Rb2NaKH4 [Cmmm] by HSE06 (remark: without LO-TO splitting) => highest-frequency Γ mode without LO–TO splitting 841 cm^-1
Sr2RuGa [R3m], ε_biax = -1.5% in the (0001) plane by M06-SX => DOS near EF (about ±0.2 eV) 0.701 states/eV per atom, ⟨vF⟩ 4.313 10⁵ m/s
Cd6TiO8 [Fm-3m] by MS0 => E_form -1.50 eV per atom
CuZnHgBTe4 [I-4] by r2SCAN => average electron effective mass 0.09 m₀
CaAu2AgZn2 [P-3m1] by MACE-MPA-0 (machine-learned potential) => V/N 19.8 Å^3/atom
V4Te7Se [P3m1] by HSEsol (remark: doubtful: the cells may differ in a second way, such as a distortion that only some of them made, so their differences needn't come from the stated change) => DOS near EF (about ±0.4 eV) 0.293 states/eV per atom
AlGa3PAsSb2 [Pm] by HSE03 => average electron effective mass 0.11 m₀
Pb5SnTe6 [C2/m] by PET-MAD-S 1.6 (machine-learned potential) => V/N 34.7 Å^3/atom
In2Ti2O7 [C2/m], ε_biax = -2% in the (001) plane by PBEsol (remark: without LO-TO splitting) => highest-frequency Γ mode without LO–TO splitting 889 cm^-1
SrAgSn [P63/mmc], in the unit cell of BaAgSn by PBEsol => phonon-induced electrical resistivity parallel to the basal plane at room temperature 53.90 micro-ohm cm, total EPC strength λ 0.940, average distance an electron travels between collisions at room temperature 3.699 nm
Ca3Sc2O6 [I4/mmm] by rigid-ion Morse (force field) => V/N 14.1 Å^3/atom
L12 Pt3In [Pm-3m] by PBEsol => V/N 15.9 Å^3/atom; vs experimental value: volume 15.86 Å³/atom (diffraction)
LaNi2PO [Cmcm] by LDA => E_form -1.60 eV per atom
Ca4ZnO5 [I4], strained +5.4% in shear between [001] and [110] by PBEsol (remark: without LO-TO splitting) => highest-frequency Γ mode without LO–TO splitting 440 cm^-1
MgRhAl [P-62m] by PBEsol => V/N 16.0 Å^3/atom
Cd3Hg2S4Te [Imm2] by N12 => GH 16.59 GPa, Young's modulus E in the Hill approximation 45.07 GPa, ν (Hill average) 0.358, isotropic aggregate VP 3.500 km/s, aggregate shear-wave velocity VS 1.645 km/s, Debye temperature (elastic) 183.9 K
GeSe [Pmmn] by LDA (remark: doubtful) => maximum zone-centre vibrational frequency of the computational cell 113.4 cm^-1
Mo [Ibam] by HSE06 => DOS near EF (about ±0.2 eV) 0.857 states/eV per atom
Ga2AlPAs2 [Imm2] by PET-OMAD-S (machine-learned potential) => GH 38.17 GPa, Young's modulus E in the Hill approximation 96.83 GPa, ν (Hill average) 0.269, Vickers hardness predicted by an empirical model 5.763 GPa, isotropic aggregate VP 5.242 km/s, aggregate shear-wave velocity VS 2.949 km/s
CrCuTe4 [P2/m], +3% (100) biaxial strain, out-of-plane dimension fixed by MACE-MPA-0 (machine-learned potential) (remark: without LO-TO splitting) => highest-frequency Γ mode without LO–TO splitting 193 cm^-1
HfMoSi4C6 [Pmm2] by WC (remark: doubtful: it includes the strain energy of another functional's geometry) => E_form -0.02 eV per atom
Na2PbSnCl6 [R3] by PBE0 => theoretical direct gap Eg,dir 5.023 eV
K2GeBr4 [C2/m], ε_biax = +0.5% in the (001) plane by PBEsol => frequency of the lowest Γ-point optical mode (negative values denote imaginary frequencies) -26.73 cm^-1, average high-frequency dielectric constant 4.068, n_avg (long-wavelength limit, mean over directions) 2.017
In2AlP2As [I-4m2], ε_biax = +0.8% in the (001) plane by PBEsol (remark: without LO-TO splitting) => highest-frequency Γ mode without LO–TO splitting 389 cm^-1